Task: estimate the PET-MAD-S 1.6 (machine-learned potential) result for Ra₄TeSH₄ (Cmmm).
Answer: Γ-point frequency of the computational cell's topmost phonon branch 804.7 cm⁻¹ and enthalpy of mixing ΔH_mix from the I4/mmm end members Ra₂TeH₂ and Ra₂SH₂ 31.09 meV/atom

Q: What does PBEsol give for a substitutional Cl impurity at the O site (site 1 of 3) in Ba₂LaRuO₆ (P1̄) (site fraction 1/24) (remark: not the ground state)?
A: The total spin moment ms of the cell is 11 Bohr magnetons and the highest spin moment of any atom is 1.528 Bohr magnetons.

Task: estimate the LDA result for a neutral Mo vacancy (next to 6 S) in TiMo₃S₆Se₂ (Pmm2) (24-atom supercell, elemental reference states) (remark: doubtful: it includes the strain energy of another functional's geometry).
Answer: energy of formation 4.7 eV

Q: What does HSEsol give for Sr₂CaRuO₆ (Fm3̄m) (remark: not the ground state)?
A: The calculated band gap Eg is 0.0 eV.

Q: What does vdW-DF3-opt2 give for a substitutional Sn impurity at the In site (site 2 of 3) in In₃Ga₂Al₃As₈ (P222) (site fraction 1/6)?
A: The calculated widest band gap in the vicinity of the Fermi level is 0.245 eV and the calculated energy gap between occupied and unoccupied states is 0.000 eV.

Task: estimate the HSE06 result for chalcopyrite ZnSnAs₂ (I4̄2d).
Answer: lattice parameter along the a axis 5.885 Å and lattice parameter c 11.79 Å
As measured, ZnSnAs2 (I-42d) has a = 5.851, c = 11.703 Å (experimental value quoted from earlier work).

Q: What does LDA+U give for cubic double perovskite Sr₂CrNbO₆ (remark: not the ground state)?
A: The atomic volume is 12 Å³/atom.

Q: What does rVV10 give for a neutral Ta vacancy in PdTa₂Te₆ (C2/m) (27-atom host supercell)?
A: The density of electronic states g(E) within roughly 0.4 eV on either side of the Fermi level is 0.479 states/eV per atom.

Q: What does r2SCAN give for a neutral Pb vacancy in Pb₃Mn₃P₂TeO₁₄ (P321) (46-atom host supercell) (remark: not the ground state)?
A: The calculated energy gap between occupied and unoccupied states is 0.726 eV.

Q: What does OFR2 give for a neutral O vacancy (next to 1 Fe) in Sr₄RuFeO₈ (Cmmm) (28-atom host supercell)?
A: The density of electronic states g(E) within roughly 0.4 eV on either side of the Fermi level is 0.250 states/eV per atom, the DOS spin polarization near EF is -59.84 %, the total spin moment ms of the cell is 13.9 Bohr magnetons and the highest spin moment of any atom is 3.826 Bohr magnetons.

Task: estimate the PBEsol result for a substitutional Pt impurity at the Cu site in V₄AuCuC₂ (P6̄m2) (site fraction 1/4).
Answer: density of electronic states g(E) within roughly 0.4 eV on either side of the Fermi level 0.626 states/eV per atom

Task: estimate the SCAN+rVV10 result for a substitutional Te impurity at the As site (site 4 of 4) in Ga₅Al₂As₄Sb₃ (Cm) (site fraction 1/12) (remark: doubtful: it includes the strain energy of another functional's geometry).
Answer: energy of substitution 0.8 eV

Task: estimate the HSE03 result for a neutral Zn vacancy in SrMg₄Zn (Pmma) (48-atom host supercell).
Answer: density of electronic states g(E) within roughly 0.4 eV on either side of the Fermi level 0.440 states/eV per atom

Q: What does MS0 give for Ti₂VGe₂ (P4/mbm)?
A: The density of electronic states g(E) within roughly 0.4 eV on either side of the Fermi level is 0.608 states/eV per atom.

Task: estimate the r2SCAN result for a substitutional Te impurity at the Se site (next to 2 Cu and 2 Ge) in orthorhombic Cu₂GeSe₃ (Imm2) (site fraction 1/15).
Answer: lattice parameter along the a axis 3.997 Å, b lattice parameter 11.77 Å, lattice parameter c 5.583 Å, avg. dopant–NN distance (4 neighbors) 2.603 Å and volumetric strain based on volume per atom 1.481 %

Q: What does r2SCAN give for Bi6O8S (R-3)?
A: The low-frequency dielectric constant is 33.

Q: What does r2SCAN+rVV10 give for a substitutional Ge impurity at the Ni site (next to 8 Fe and 4 Mn) in Mn₃Fe₆PdNi₂ (P4mm) (site fraction 1/8) (remark: doubtful: it includes the strain energy of another functional's geometry)?
A: The energy of substitution is -0.6 eV.

Q: What does PBEsol+SOC give for Cs₄RhO₄ (C2/m)?
A: The calculated band gap Eg is 0.4 eV.

Task: estimate the r2SCAN result for a neutral W vacancy (site 1 of 2) in TaWMoP3 (Pmm2) (48-atom cell).
Answer: average outward displacement of the defect's nearest neighbors -0.049 Å and largest displacement magnitude among host-lattice atoms 0.069 Å

Task: estimate the SG4 result for a (101̄0) slab of SrPt₂CuSi₂ (~11 Å thick, indexed on the ordered crystal's axes) (remark: doubtful).
Answer: density of electronic states g(E) within roughly 0.2 eV on either side of the Fermi level 0.371 states/eV per atom

Q: What does r2SCAN give for a (110) slab of Pt₃Pd₂ (film thickness ~8 Å, {100}-oriented with respect to the parent cubic axes, Ni in place of the outermost Pd) (remark: doubtful)?
A: The workfunction is 5.3 eV.

Q: What does HSEsol give for the (101̄0) face of Sc₃Pt₂Ag₃ (P6̄2m) (t_film = 12.5 Å)?
A: The density of electronic states g(E) within roughly 0.2 eV on either side of the Fermi level is 0.478 states/eV per atom.

Q: What does r2SCAN+rVV10 give for the (110) surface of ScFeAl2 (P4/mmm) (6.2 Å film)?
A: The surface formation energy is 1.7 J m-2.

Q: What does r2SCAN give for a substitutional Pb impurity at the Cu site in Pt₇Cu (Fm3̄m) (site fraction 1/4)?
A: The density of electronic states g(E) within roughly 0.4 eV on either side of the Fermi level is 1.073 states/eV per atom.